{"compound": "NaMnSi2O6 pyroxene", "system": "non-spin-polarized", "method": "r2SCAN", "lattice parameter a [Å]": 9.570, "lattice parameter b [Å]": 8.546, "c lattice constant [Å]": 5.181, "ρ [g/cm3]": 3.773, "average nearest-neighbor distance [Å]": 1.720, "lab value": "NaMnSi2O6 (C2/c): a = 9.513, b = 8.621, c = 5.354 Å (295 K, on the paper's own axes); NaMnSi2O6 (clinopyroxene, C2/c): density = 3.51 g/cm³"}